Simulation summary

When CrAsS4 in P2/m is calculated with DFT-PBE, the volume is 22.9 Å³ per atom.

When Cs2LiScCl6 in Fm-3m is calculated with r2SCAN+rVV10, the volume is 26.3 Å³ per atom. Experimentally, Cs2LiScCl6 (R-3m) has a volume of 27.66 Å³/atom (diffraction).

We ran r2SCAN+rVV10 on LaNiPO in P4/nmm and found that its volume is 16.4 Å³ per atom. When it is measured, the volume is 16.58 Å³/atom (296 K, diffraction).

We ran r2SCAN+rVV10 on RbMnH3 in Pm-3m and found that its volume is 13.3 Å³ per atom.